Simulation summary

Ge1 O8 Si3 [Pmmm], external pressure of 15 GPa / LDA / direction-averaged hole mass mh (harmonic mean): 1.206 mₑ
Na2 Nb1 O6 Ta1 [R3] / PBEsol / isotropic shear modulus μ (Hill approximation): 40.82 GPa / Hill Young's modulus EH: 105.4 GPa / elastic stiffness coefficient c11: 211.4 GPa / elastic stiffness coefficient c12: 104.4 GPa / elastic stiffness coefficient c13: 31.01 GPa
ZrSn2S6, sheet / HSE06@PBE / IP: 7.25 eV
Ge1 Sb4 Se8 Sn1 [P2/m] / rSCAN (remark: doubtful: it includes the strain energy of another functional's geometry) / formation energy from the elements: -0.06 eV/atom
Ba2 O6 Pb1 Sn1 [Fm3̄m], fixed Ba₂TiSnO₆ cell / LDA / theoretical smallest direct gap: 0.925 eV
Hf1 Nb1 S4, nanosheet, biaxial strain ε∥ = -2% / PBEsol / avg. NN distance rNN: 2.465 Å / thickness excluding van der Waals radii: 3.073 Å / shortest Nb–neighbor distance in the first coordination shell: 2.456 Å / longest Nb bond length in the first coordination shell: 2.464 Å
Sb₂Te₃ (antimony telluride) [R3̄m], external pressure of 2 GPa / rev-vdW-DF2 / mean atomic volume: 32.1 Å³/atom; vs experiment: Sb2Te3 (R-3m) at ambient pressure: volume = 31.24 Å³/atom (diffraction)
cubic barium titanate / LDA / ν_VRH: 0.236 / polycrystalline longitudinal sound velocity: 7.547 km s⁻¹ / shear sound speed (polycrystalline): 4.435 km s⁻¹ / elastic Debye temperature θD: 635.2 K; vs experiment: BaTiO3 (P4mm): Poisson's ratio = 0.31 (polycrystal), longitudinal speed of sound = 5.47 km/s (thickness mode of piezoelectric plate), transverse speed of sound = 2.9 km/s
S3 Se3 Sn1 W2, nanosheet / PET-OMat-S (machine-learned potential) / formation energy from the elements: -0.27 eV/atom
Al1 In1 Te2 [R3̄m] / PBE / mean atomic volume: 29.2 Å³/atom
Ba1 O6 Ru2 Sr1 [P4/mmm] / PBE / cell length a: 4.006 Å / unit cell dimension c: 8.007 Å / ρ: 6.759 g/cm^3 / avg. NN distance rNN: 2.158 Å / shortest O–neighbor distance in the first coordination shell: 1.978 Å / longest O bond length in the first coordination shell: 2.026 Å
Al4 S2 Se1 Te1, nanosheet / LDA (remark: doubtful) / IP: 5.62 eV
Ag1 Cu2 Sn1 [P6̄m2] / PET-OMat-S (machine-learned potential) / isotropic shear modulus μ (Hill approximation): 13.67 GPa / Hill Young's modulus EH: 38.81 GPa / elastic stiffness coefficient c11: 90.88 GPa / elastic stiffness coefficient c12: 80.84 GPa / elastic stiffness coefficient c13: 66.18 GPa / elastic stiffness coefficient c33: 121.4 GPa
Au1 O8 S2 Y1 [Amm2] / LDA / formation energy from the elements: -1.92 eV/atom
Bi1 Br6 Cs2 Li1 [Fm3̄m], uniaxially strained by +1% along [111] / PBEsol (remark: doubtful) / conduction-band effective mass: 0.48 mₑ
As1 Ga1 In3 P1 Sb2 [Pmm2], uniaxial [001] strain of -3%, laterally clamped / PET-OMat-S (machine-learned potential) / strain energy per atom: 5.968 meV atom⁻¹ / axial stress under uniaxial loading (tensile positive): -2.106 GPa
C1 Ga2 S1 [P3m1] / PBE (remark: doubtful) / mean atomic volume: 16.9 Å³/atom
C4 Hf1 Nb2 Ta1 [P6̄m2], uniaxially strained by -1.5% along [0001] / SevenNet-0 (machine-learned potential) / strain energy per atom: 5.553 meV atom⁻¹ / axial stress under uniaxial loading (tensile positive): -8.936 GPa
WMoS2Se2 [P-6m2], +1.5% biaxial strain in the (0001) plane / PET-OMAD-S+D3(BJ) (machine-learned potential) (remark: without LO-TO splitting) / highest-frequency Γ mode without LO–TO splitting: 442 cm-1
cubic perovskite lanthanum cobaltite / rSCAN / N(E) within ~0.2 eV of EF: 0.833 states/eV per atom / spin polarization P close to the Fermi level: -80.80 %
Pb6OTe5 [C2/m] / PBE / cell length a: 23.50 Å / b-axis lattice constant: 4.555 Å / unit cell dimension c: 7.825 Å / ρ: 7.926 g/cm^3 / avg. NN distance rNN: 2.937 Å / β (conventional cell): 108.4 deg
MgCdS2 [R3m], -1% biaxial strain in the (0001) plane / RPBE / theoretical smallest direct gap: 1.997 eV
Ga2SeS, sheet / PBEsol / avg. NN distance rNN: 2.394 Å / thickness excluding van der Waals radii: 4.696 Å / cell length a: 3.653 Å / average Ga-site bond length (4 nearest neighbors): 2.404 Å
WS₂ (tungsten disulfide) [P6₃/mmc], biaxial ε∥ = +0.5%, (0001) plane / PBE+D3(BJ) (remark: without LO-TO splitting) / highest-frequency Γ mode without LO–TO splitting: 436 cm-1; vs experiment: unstrained WS2 (P63/mmc): highest zone-centre phonon = 438.3 cm⁻¹ (powder, 300 K, infrared reflectance)